First-principles data

- LaCuAl3 (I4mm): PBE formation enthalpy -0.5 eV/atom
- Cr₃NbBe₈ (P3m1): PBE largest atomic spin magnetic moment 0.000 μ_B
- spinel zinc thioaluminate: revPBE mean atomic volume 19 Å^3/atom; vs expt.: volume = 17.88 Å³/atom (diffraction)
- MoWGeSi₃ (Pm), -2% biaxial strain in the (001) plane: PBEsol longest W bond length in the first coordination shell 2.749 angstrom, perpendicular strain ε_⊥ along the (001) normal 0.913 %
- HfO2 (P42/nmc), +3% biaxial strain in the (001) plane: PBE total energy per atom referenced to zero strain 33.77 meV per atom, mean in-plane stress (negative in compression) 15.45 GPa
- Ag2I3 (R-3c), at 1.5 GPa: PBEsol DOS within ~0.2 eV of E_F 0.942 states/eV per atom
- Na3As-type lithium phosphide, +1% biaxial strain in the (0001) plane: revPBE+D3(BJ) lowest q = 0 optical phonon frequency ν_opt (minus sign if imaginary) 135.4 cm⁻¹
- 2H-CuAlO₂, at 3 GPa: PBEsol (remark: doubtful) orientationally averaged effective hole mass (harmonic average) 4.367 mₑ; vs expt.: CuAlO2 (delafossite 3R, R-3m) at ambient pressure: hole mass = 0.6 m_e (single crystal, in the basal plane, 300 K, ARPES)
- NaCrO2 (C2/m), -4.5% biaxial strain in the (001) plane: MACE-MPA-0 (machine-learned potential) (remark: doubtful) total energy per atom referenced to zero strain 48.58 meV per atom, mean in-plane stress (negative in compression) -17.50 GPa
- ZnCdSSe (Pmm2): PET-MAD-S 1.6 (machine-learned potential) mean atomic volume 24 Å^3/atom
- HfMnO₂Br₂ (Cmm2): LDA+U net magnetic moment μ 0.0 μB/atom
- L12 GaPt₃: r2SCAN lowest q = 0 optical phonon frequency ν_opt (minus sign if imaginary) 89.10 cm⁻¹